- In3AlAsSb3 [P3m1, trigonal]: mBEEF volume 31.9 A^3/atom
- Li10N3Br [P-6m2], -1% biaxial strain in the (0001) plane: r2SCAN volume 12.7 A^3/atom
- monoclinic Y2O3 [C2/m], +0.75% uniaxial strain along [100]: SevenNet-0+D3(BJ) (machine-learned potential) volume 13.9 A^3/atom; vs experiment: unstrained Y2O3 (Ia-3): volume 14.81 Å³/atom (diffraction)
- Sc2HfRu3Si3 [Amm2, orthorhombic]: mBEEF volume 15.2 A^3/atom
- Mg2PdGa3 [Pmm2, orthorhombic]: HSE12+SOC volume 17.5 A^3/atom
- NiPd4Al5 [P4/mmm, tetragonal]: PBEsol volume 13.6 A^3/atom
- MgZn2O3 [P3m1, trigonal], +3% biaxial strain in the (0001) plane: LDA volume 11.7 A^3/atom
- YAg2GaSi [Cmcm, orthorhombic]: BEEF-vdW volume 19.5 A^3/atom
- Si4C3Ge [I-42m, tetragonal], +0.5% uniaxial strain along [110]: HSE06 volume 12.5 A^3/atom
- CaZn2Si2 [I4/mmm, tetragonal]: PBEsol+D3 volume 17.1 A^3/atom
- Ge2SiN4 [Fd-3m], +2% biaxial strain in the (111) plane: PBEsol volume 9.7 A^3/atom
- In2Al2P3N [Pmm2, orthorhombic]: r2SCAN volume 20.0 A^3/atom
- MgZrCuAg [F-43m]: r2SCAN+SOC volume 17.5 A^3/atom
- SrSn2As2 [C2/m]: optB88-vdW volume 29.8 A^3/atom; vs experiment: SrSn2As2 (R3m): volume 27.27 Å³/atom (diffraction)
- TiNbRu4Rh2Al4 [C2/m, monoclinic]: r2SCAN+D3(BJ)-ATM volume 13.8 A^3/atom
- MgSeO4 [I-4, tetragonal], +1.5% biaxial strain in the (001) plane: SevenNet-l3i5+D3(BJ) (machine-learned potential) volume 18.5 A^3/atom
- InGaB2Sb4 [Amm2, orthorhombic]: r2SCAN volume 24.6 A^3/atom
- HfIrAg2 [P4/mmm, tetragonal]: PET-OMAD-S (machine-learned potential) volume 16.5 A^3/atom
- Ca2AgMg [Amm2, orthorhombic]: PBEsol volume 28.6 A^3/atom
- InSiTe3 [P-31m, trigonal]: r2SCAN+D3(BJ) volume 31.3 A^3/atom
- ScGe2SbS5 [Cm]: PET-OMat-S (machine-learned potential) volume 23.6 A^3/atom
- Ta5Re [P4/mmm, tetragonal]: HSE06 volume 17.4 A^3/atom
- Rb2SiP2 [Ibam, orthorhombic]: r2SCAN volume 29.9 A^3/atom
- Zr2Ti2AsSb [I4mm, tetragonal]: WC volume 18.8 A^3/atom
- ScNbO4 [C2/m, monoclinic], +0.8% biaxial strain in the (001) plane: HSE06 volume 13.8 A^3/atom
- 4H-SnS2 [P63mc, hexagonal], -1.2% uniaxial strain along [11-20]: r2SCAN+D3(BJ) volume 22.9 A^3/atom
- CsRbLi2Hg2Te4 [Cmm2, orthorhombic]: PBEsol volume 34.1 A^3/atom
- CaNi4SiP2 [P4/mmm, tetragonal]: AM05 volume 13.1 A^3/atom
- KYSeS [C2/m, monoclinic]: TM volume 27.2 A^3/atom
- Cd3Hg2S4Te [Imm2], at 1 GPa: LDA volume 25.8 A^3/atom
- KCd2InSe4 [I-42m, tetragonal], +2% biaxial strain in the (001) plane: HSE06 (remark: doubtful: it relaxed to a cell whose proportions differ from the given one's by over 8%) volume 31.5 A^3/atom
- ZrNb3C3 [R3m, rhombohedral], at 4.5 GPa: HSE06 volume 12.6 A^3/atom